Calculated properties

C15 Co2Nb was studied in vdW-DF3-opt2, where its spin moment of niobium equals 0.00 Bohr magnetons and its spin moment of cobalt equals 0.00 Bohr magnetons.
Within DFT (r2SCAN), MgCu2-type Al2Ca is found to have a formation energy from the elements of -0.36 eV/atom. In the lab, it shows a formation enthalpy of -100 kJ/mol.
chalcopyrite copper gallium telluride was studied in optB88-vdW, where its bulk modulus K equals 48 GPa. Experiment gives it a bulk modulus of 44 GPa (chalcopyrite).
Within DFT-PBE, rhombohedral beryllium silicate (Be2SiO4) (space group R-3) is found to have an isotropic shear modulus of 96.0 GPa, an isotropic Young's modulus of 244 GPa, a polycrystalline Poisson's ratio ν of 0.268, an elastic stiffness c11 of 307 GPa, an elastic stiffness c12 of 128 GPa and an elastic stiffness c13 of 84.2 GPa. Experiment gives Be2SiO4 (R-3) a shear modulus of 98.9 GPa (isotropic average of measured elastic constants), a C11 of 341.9 GPa, a C12 of 148 GPa (phenacite, single crystal, 298 K) and a C13 of 136 GPa.
tetragonal Mn2BaP2 (space group I4/mmm) was studied in r2SCAN0, where its isotropic shear modulus equals 32.4 GPa, its isotropic Young's modulus equals 81.0 GPa, its polycrystalline Poisson's ratio ν equals 0.249, its elastic stiffness c11 equals 128 GPa, its elastic stiffness c12 equals 13.5 GPa and its elastic stiffness c13 equals 28.1 GPa.
triclinic Cs2In2Te6O16 (space group P-1) was studied in BLYP, where its theoretical minimum direct band gap equals 3.04 eV.
monoclinic BaKB5O9 (space group P21/c) was studied in BLYP, where its theoretical minimum direct band gap equals 4.91 eV.
Within r2SCAN+D4, body-centered cubic silver orthophosphate is found to have a volume per atom of 13.4 Å³ per atom. In experiments on it, the volume is 13.68 Å³/atom (diffraction).